{"compound": "SiGe", "space_group": "R3m, #160", "system": "+0.5% (0001) biaxial strain", "method": "r²SCAN", "remark": "without LO-TO splitting", "highest Γ-point phonon frequency [1/cm]": 464, "measured": "Si0.5Ge0.5 (diamond-type random alloy, Fd-3m): highest zone-centre phonon = 490 cm⁻¹ (film, 300 K, Raman scattering)"}
{"compound": "Ba₂LaAu₃O₇", "space_group": "Pmmm, #47", "method": "MACE-MPA-0 (machine-learned potential)", "remark": "without LO-TO splitting", "highest Γ-point phonon frequency [1/cm]": 597}
{"compound": "wurtzite InAs", "space_group": "P6₃mc, #186", "system": "under uniaxial strain of +2% in the [11̄00] direction", "method": "PBEsol+D3(BJ)", "remark": "without LO-TO splitting", "highest Γ-point phonon frequency [1/cm]": 219, "measured": "InAs (P63mc): highest zone-centre phonon = 217.2 cm⁻¹ (nanostructure, 78 K, Raman scattering)"}
{"compound": "RbGeBrI₂", "space_group": "Cm, #8", "system": "under uniaxial strain of +2.4% in the [001] direction", "method": "PET-OMat-S (machine-learned potential)", "remark": "without LO-TO splitting", "highest Γ-point phonon frequency [1/cm]": 187}
{"compound": "CoNiAl₂", "space_group": "P4/mmm, #123", "system": "-1.2% (100) biaxial strain", "method": "LDA", "remark": "without LO-TO splitting", "highest Γ-point phonon frequency [1/cm]": 409}
{"compound": "Al₂PSb", "space_group": "R3m, #160", "system": "+3.6% shear deformation between [11̄00] and [112̄0]", "method": "GGA-PBEsol", "remark": "without LO-TO splitting", "highest Γ-point phonon frequency [1/cm]": 418}
{"compound": "CaY2FeO6", "space_group": "R-3", "method": "MACE-MPA-0 (machine-learned potential)", "remark": "without LO-TO splitting", "highest Γ-point phonon frequency [1/cm]": 507}
{"compound": "L12 TiZn3", "space_group": "Pm-3m", "method": "MACE-MPA-0 (machine-learned potential)", "remark": "without LO-TO splitting", "highest Γ-point phonon frequency [1/cm]": 222}
{"compound": "Pb₂ZrTiO₆", "space_group": "Pmm2, #25", "system": "-1% (001) biaxial strain", "method": "r²SCAN", "remark": "without LO-TO splitting", "highest Γ-point phonon frequency [1/cm]": 741}
{"compound": "MnFeNi2", "space_group": "Pmmm", "method": "PET-OMat-S (machine-learned potential)", "remark": "without LO-TO splitting", "highest Γ-point phonon frequency [1/cm]": 275}
{"compound": "W₃SnC", "space_group": "Pm3̄m, #221", "method": "GGA-PBEsol", "remark": "without LO-TO splitting", "highest Γ-point phonon frequency [1/cm]": 679}
{"compound": "TaRu₂N₃", "space_group": "P6̄m2, #187", "method": "PET-OMat-S (machine-learned potential)", "remark": "without LO-TO splitting", "highest Γ-point phonon frequency [1/cm]": 570}
{"compound": "GaAl₃N₄", "space_group": "P4̄m2, #115", "system": "-3.6% (110) biaxial strain", "method": "GGA-PBEsol", "remark": "without LO-TO splitting", "highest Γ-point phonon frequency [1/cm]": 830}
{"compound": "ScNbC₂", "space_group": "R3̄m, #166", "method": "PET-OMat-S (machine-learned potential)", "remark": "without LO-TO splitting", "highest Γ-point phonon frequency [1/cm]": 672}
{"compound": "Mg₃FeF₈", "space_group": "Cmmm, #65", "method": "MACE-MPA-0 (machine-learned potential)", "remark": "without LO-TO splitting", "highest Γ-point phonon frequency [1/cm]": 476}
{"compound": "NbS₂", "system": "free-standing 2D crystal, under an in-plane biaxial strain of +3%", "method": "GGA-PBEsol", "remark": "without LO-TO splitting", "highest Γ-point phonon frequency [1/cm]": 373}
{"compound": "β-SiC", "system": "under uniaxial strain of -1.2% in the [001] direction", "method": "LDA", "remark": "without LO-TO splitting", "highest Γ-point phonon frequency [1/cm]": 805, "measured": "unstrained SiC (3C (zinc blende), F-43m): highest zone-centre phonon = 797.5 cm⁻¹ (292 K, FTIR reflectance)"}
{"compound": "InAl₃N₄", "space_group": "P3m1, #156", "method": "GGA-PBEsol", "remark": "without LO-TO splitting", "highest Γ-point phonon frequency [1/cm]": 807}
{"compound": "GaAlN₂", "space_group": "R3m, #160", "method": "GGA-PBEsol", "remark": "without LO-TO splitting", "highest Γ-point phonon frequency [1/cm]": 705}
{"compound": "InGaN₂", "space_group": "P4̄m2, #115", "method": "revPBE+D3(BJ)", "remark": "without LO-TO splitting", "highest Γ-point phonon frequency [1/cm]": 611}
{"compound": "Sr₂RuSnO₆", "space_group": "P4/mmm, #123", "method": "MACE-MPA-0 (machine-learned potential)", "remark": "without LO-TO splitting", "highest Γ-point phonon frequency [1/cm]": 742}
{"compound": "GaP", "space_group": "P6₃/mmc, #194", "method": "LDA", "remark": "without LO-TO splitting", "highest Γ-point phonon frequency [1/cm]": 468, "measured": "GaP (zinc blende, F-43m): highest zone-centre phonon = 367.3 cm⁻¹ (300 K, Raman scattering)"}
{"compound": "PbTe", "space_group": "P63/mmc", "system": "-4.5% biaxial strain in the (0001) plane, other dimensions held", "method": "GGA-PBE", "remark": "without LO-TO splitting", "highest Γ-point phonon frequency [1/cm]": 117, "measured": "unstrained PbTe (Fm-3m): highest zone-centre phonon = 31.69 cm⁻¹ (300 K, zone-centre TO phonon)"}
{"compound": "RhCoPd₂", "space_group": "C2/m, #12", "method": "SevenNet-l3i5 (machine-learned potential)", "remark": "without LO-TO splitting", "highest Γ-point phonon frequency [1/cm]": 236}